Computed values

| Formula | Symmetry | Method | Remark | Atomic volume [Å³/atom] | experiment |
|---|---|---|---|---|---|
| Cd1 Mg2 O6 Zn3 | P31m, #157 | MACE-MPA-0 (machine-learned potential) | - | 13.0 | - |
| 1T-TiSe2 | P-3m1, #164 | PBE+D3(BJ) | - | 20.5 | volume = 21.80 Å³/atom (diffraction) |
| PbSiC2 | P3m1 | PW91 | - | 14.7 | - |
| As3PNb4O16 | P1 | DFT (PBEsol) | - | 13.0 | - |
| SnSSe | Cm | r2SCAN+D3(BJ) | - | 24.7 | - |
| ordered Ge0.75Si0.25O2 | C2, #5 | DFT (PBE) | - | 15.6 | - |
| ordered ZnIn0.5Ga1.5Te4 | C2, #5 | PET-MAD-S 1.6 (machine-learned potential) | - | 31.4 | - |
| ordered ZnS0.6Te0.4 | C2, #5 | DFT (PBEsol) | - | 22.3 | - |
| Co2 Hf1 Si2 | I4/mmm, #139 | SevenNet-0 (machine-learned potential) | - | 13.4 | - |
| Ge2 Pd1 Ru1 | Pmn21, #31 | DFT (r2SCAN) | - | 15.3 | - |
| TiMnGa2 | Pmmm | MACE-MPA-0 (machine-learned potential) | - | 14.8 | - |
| Fe1 Pd5 | Cm, #8 | DFT (PBEsol) | - | 14.2 | - |
| Li5PCl2 | P2/m | DFT (PBE) | - | 18.4 | - |
| Bi2SSeTe | R3m | PET-OMat-S+D3(BJ) (machine-learned potential) | - | 29.0 | - |
| Ir1 Mn3 | P63/mmc, #194 | DFT (PBEsol) | - | 11.3 | - |
| Cu1 O1 S1 Y1 | R3m, #160 | DFT (PBEsol) | - | 15.8 | - |
| Cl1 N1 Ti2 | P-3m1, #164 | MACE-MPA-0 (machine-learned potential) | doubtful: it relaxed to a cell whose proportions differ from the given one's by over 8% | 12.9 | - |
| Cu4 Na1 O1 S3 | P3m1, #156 | DFT (PBEsol) | - | 15.2 | - |
| Ti2AuCu | P4mm | PET-OMAD-S (machine-learned potential) | - | 15.1 | - |
| smithsonite (ZnCO3) | - | PET-MAD-S 1.6 (machine-learned potential) | - | 9.3 | volume = 9.39 Å³/atom (diffraction) |
| C8 Hf3 Nb5 | Amm2, #38 | DFT (PBE) | - | 11.7 | - |
| Pd3PtAl3Ge | R3 | DFT (PBEsol) | - | 14.5 | - |
| ordered CdSe0.5S0.25Te0.25 | Pm, #6 | Stillinger-Weber (force field) | - | 28.4 | - |
| C1 Ge1 Sn2 | P-4m2, #115 | PET-OMAD-S (machine-learned potential) | - | 21.6 | - |
| Ga2Te2Se | Cc | DFT (PBE) | - | 31.5 | - |
| rutile VO2 | P42/mnm | SevenNet-0 (machine-learned potential) | doubtful: it relaxed to a cell whose proportions differ from the given one's by over 8% | 10.3 | volume = 9.77 Å³/atom (diffraction) |
| B1 Fe1 Ni1 | Ima2, #46 | PET-OMat-S (machine-learned potential) | - | 8.9 | - |
| Re3MoS3Se2Te3 | Cm | PBE+D3(BJ) | - | 20.3 | - |
| Cu1 S2 Sc1 | P3m1, #156 | DFT (PBE) | - | 18.4 | volume = 18.40 Å³/atom (diffraction) |
| In4Ga2P3As3 | Cm | DFT-LDA | - | 24.7 | - |
| Cd1 Pt2 Sr2 | Immm, #71 | CHGNet 0.3.0 (machine-learned potential) | - | 25.4 | volume = 24.86 Å³/atom (293 K, diffraction) |
| TiSnSi2O8 | P3m1 | DFT (r2SCAN) | - | 21.3 | - |